DFT results

Calculations on ordered Cd0.5Mg0.5S0.25Te0.5Se0.25 [Amm2] with HSE06 yield a calculated band gap of 1.97 eV.
Experimentally, TiIr3 (Pm-3m) has a volume of 14.36 Å³/atom (diffraction). Calculations on Cu3Au-type TiIr3 with LDA yield a volume of 13.8 Å³ per atom.
Calculations on ordered CdSn0.5Si0.5Bi2 [I-42m] with r²SCAN yield a calculated band gap of 0.00 eV.
Calculations on Ga2Ge2O7 [Fd-3m] with r²SCAN yield a mean electron mass of 0.23 electron masses.
Calculations on Sr3Lu4O9 [R32] with PBEsol (remark: without LO-TO splitting) yield a top optical phonon of 668 cm⁻¹.
With r²SCAN, we obtain for Sr2TlInCl2Br4 [Pm] a mean electronic relative permittivity of 3.427 and a long-wavelength refractive index (mean over directions) of 1.851.
With PET-OMat-S (machine-learned potential), we obtain for Pb5C4Ge [I-4m2] (+1% equibiaxial strain in (001), other strain components zero) a lowest optical phonon at the zone centre (negative if imaginary) of 36.31 cm⁻¹.
Calculations on ScGe2SbSe5 [Cm] with HSE06 yield a mean distance from the Se site to its first shell of neighbours of 2.848 Å.
With r²SCAN+rVV10, we obtain for LaPtGe2Sn [I4mm] a calculated band gap of 0.00 eV.
With PET-MAD-S 1.6 (machine-learned potential), we obtain for chalcopyrite CuTlTe2 ((001) in-plane biaxial strain of -1%) (remark: without LO-TO splitting) a top optical phonon of 181 cm⁻¹.
Calculations on Hg2Zn2SSe3 [R3m] with MACE-MPA-0 (machine-learned potential) yield a bulk modulus of 48 GPa.
With SevenNet-0 (machine-learned potential), we obtain for ZrAuLi [I4mm] (remark: doubtful: it relaxed to a cell whose proportions differ from the given one's by over 8%) a bulk modulus of 95 GPa.
Calculations on Sc2InAl2N5 [R-3m] with PBEsol yield a mean electron mass of 0.40 electron masses.
With LDA, we obtain for ordered HgS0.25Te0.75 [Cm] a calculated band gap of 0.00 eV.
With SG4, we obtain for Mg2LiInSe4 [Cm] an energy of formation of -0.96 eV per atom.
With HSE06, we obtain for BaAu2SiSe2Te2 [C2] a calculated band gap of 1.59 eV.